DFT results

DFT-PBE gives InGa3As4 (space group P3m1) a density of 5.144 g/cm³, a mean distance to the nearest neighbour of 2.513 Å, a lattice constant a of 4.127 Å, a lattice constant c of 13.65 Å and a mean distance from the As site to its 4 nearest neighbours of 2.539 Å.

DFT-PBE predicts that ThCr2Si2-type BaPd2As2 (space group I4/mmm) has a density of 7.627 g/cm³, a mean distance to the nearest neighbour of 2.769 Å, a lattice constant a of 4.523 Å, a lattice constant c of 10.64 Å and a mean distance from the Ba site to its 16 nearest neighbours of 3.492 Å. Experimentally, it has a = 4.486, c = 10.315 Å (high-temperature form, ThCr2Si2 type).

DFT-PBEsol predicts that Sn3C (space group Pmn21) has a density of 6.419 g/cm³, a mean distance to the nearest neighbour of 2.192 Å, a lattice constant a of 3.595 Å, a lattice constant b of 7.300 Å, a lattice constant c of 7.258 Å and a mean distance from the Sn site to its first shell of neighbours of 2.196 Å.

DFT-PBEsol gives WMoO4 (space group P21/c) a density of 8.739 g/cm³, a mean distance to the nearest neighbour of 1.963 Å, a lattice constant a of 5.369 Å, a lattice constant b of 4.933 Å, a lattice constant c of 5.616 Å and a β of the conventional cell of 118.6 °.

DFT-PBEsol predicts that TaWAl (space group P-6m2) has a density of 13.10 g/cm³, a mean distance to the nearest neighbour of 2.674 Å, a lattice constant a of 4.607 Å, a lattice constant c of 2.702 Å and a mean distance from the Ta site to its 11 nearest neighbours of 2.844 Å.

DFT-PBEsol predicts that strontium aluminum niobate (Sr2AlNbO6) (space group I4/m) has a density of 5.537 g/cm³, a mean distance to the nearest neighbour of 2.075 Å, a lattice constant a of 5.492 Å, a lattice constant c of 7.777 Å and a mean distance from the Al site to its 6 nearest neighbours of 1.915 Å.

DFT-PBEsol gives cubic lanthanum titanium trioxide (space group Pm-3m) a density of 6.537 g/cm³, a mean distance to the nearest neighbour of 2.115 Å, a lattice constant a of 3.907 Å and a mean distance from the Ti site to its 6 nearest neighbours of 1.954 Å. Measurements on it find a = 3.92 Å (diffraction).

DFT-PBEsol gives LiBi2 (space group Cmcm) a density of 8.786 g/cm³, a mean distance to the nearest neighbour of 3.225 Å, a lattice constant a of 4.557 Å, a lattice constant b of 15.29 Å, a lattice constant c of 4.610 Å and a mean distance from the Li site to its 12 nearest neighbours of 3.354 Å.

DFT-PBEsol predicts that TaNb3S8 (space group Cmmm) has a density of 5.014 g/cm³, a mean distance to the nearest neighbour of 2.407 Å, a lattice constant a of 8.478 Å, a lattice constant b of 8.489 Å, a lattice constant c of 6.591 Å and a mean distance from the S site to its 3 nearest neighbours of 2.434 Å.

DFT-PBE gives AgScTe2 (space group P4/mmm) (at 1 GPa) a density of 6.545 g/cm³, a mean distance to the nearest neighbour of 2.954 Å and a shortest distance from Ag to another atom of 2.954 Å.

DFT-PBEsol gives VNiGeSi (space group Pmn21) a density of 6.909 g/cm³, a mean distance to the nearest neighbour of 2.413 Å, a lattice constant a of 4.012 Å, a lattice constant b of 5.223 Å, a lattice constant c of 4.826 Å and a mean distance from the V site to its 12 nearest neighbours of 2.707 Å.

DFT-PBEsol predicts that V2WTa (space group Fm-3m) has a density of 13.19 g/cm³, a mean distance to the nearest neighbour of 2.672 Å, a lattice constant a of 6.171 Å and a mean distance from the Ta site to its 8 nearest neighbours of 2.672 Å.

DFT-PBE predicts that ZrSi2N4 (space group I-42d) has a density of 4.505 g/cm³, a mean distance to the nearest neighbour of 1.799 Å, a lattice constant a of 7.150 Å, a lattice constant c of 5.866 Å and a mean distance from the Zr site to its 4 nearest neighbours of 2.135 Å.

rev-vdW-DF2 gives Ge2ScSbTe5 (space group R3m) a density of 5.848 g/cm³, a mean distance to the nearest neighbour of 2.884 Å, a lattice constant a of 4.184 Å, a lattice constant c of 53.37 Å and a mean distance from the Sc site to its 6 nearest neighbours of 2.944 Å.

DFT-PBEsol predicts that KBiZr2O6 (space group P4/mmm) has a density of 6.294 g/cm³, a mean distance to the nearest neighbour of 2.215 Å, a lattice constant a of 4.104 Å, a lattice constant c of 8.248 Å and a mean distance from the Bi site to its 12 nearest neighbours of 2.779 Å.

DFT-PBEsol gives PtPdSi2 (space group Pmn21) a density of 10.04 g/cm³, a mean distance to the nearest neighbour of 2.428 Å, a lattice constant a of 3.539 Å, a lattice constant b of 5.563 Å, a lattice constant c of 6.008 Å and a mean distance from the Pd site to its 10 nearest neighbours of 2.662 Å.

DFT-PBEsol gives Hg3Zn2S3Se2 (space group R3m) a density of 6.768 g/cm³, a mean distance to the nearest neighbour of 2.432 Å, a lattice constant a of 4.089 Å, a lattice constant c of 50.15 Å and a mean distance from the Hg site to its 4 nearest neighbours of 2.553 Å.

DFT-PBEsol predicts that cobalt ferrite (CoFe2O4) (space group Fd-3m) ((001) in-plane biaxial strain of +1.5%) has a density of 6.004 g/cm³, a mean distance to the nearest neighbour of 1.901 Å, a shortest distance from Co to its first shell of neighbours of 1.895 Å, a longest distance from Co to its first shell of neighbours of 1.895 Å and a strain normal to the (001) plane of -2.203 %. Experimentally, unstrained CoFe2O4 (Fd-3m) has a density of 5300 kg/m³ (literature input to plate model).

PBE+D3(BJ) gives InGaTe2 (space group P-6m2) a density of 5.629 g/cm³, a mean distance to the nearest neighbour of 2.691 Å, a lattice constant a of 4.184 Å, a lattice constant c of 17.11 Å and a mean distance from the Te site to its 3 nearest neighbours of 2.772 Å.

DFT-r2SCAN predicts that HAlO2 (space group Pmn21) has a density of 3.530 g/cm³, a mean distance to the nearest neighbour of 1.359 Å, a lattice constant a of 2.832 Å, a lattice constant b of 4.227 Å, a lattice constant c of 4.715 Å and a mean distance from the Al site to its 6 nearest neighbours of 1.924 Å. In experiments on it, the density is 3.533 g/cm³ (δ) and a = 2.83 Å (single crystal, 295 K, single-crystal X-ray diffraction, on the paper's own axes).

DFT-PBEsol gives Ba2ZrTiO6 (space group P4mm) (started as Cm) a density of 6.130 g/cm³, a mean distance to the nearest neighbour of 2.139 Å, a lattice constant a of 5.747 Å, a lattice constant c of 4.180 Å and a shortest distance from Ti to another atom of 1.809 Å.

DFT-r2SCAN predicts that RhSn (space group P213) (+1% axial strain in the [110] direction) has a density of 10.68 g/cm³, a mean distance to the nearest neighbour of 2.693 Å, a shortest distance from Rh to its first shell of neighbours of 2.689 Å, a longest distance from Rh to its first shell of neighbours of 3.203 Å and a mean transverse strain of -0.321 %.

DFT-PBE predicts that CaOsO2S (space group P4/mmm) has a density of 6.223 g/cm³, a mean distance to the nearest neighbour of 2.229 Å, a lattice constant a of 3.847 Å, a lattice constant c of 5.309 Å and a mean distance from the Os site to its 4 nearest neighbours of 1.923 Å.

DFT-r2SCAN gives TiMoRu3Co3 (space group P4mm) a density of 10.21 g/cm³, a mean distance to the nearest neighbour of 2.555 Å, a lattice constant a of 3.700 Å, a lattice constant c of 7.412 Å and a mean distance from the Co site to its 12 nearest neighbours of 2.575 Å.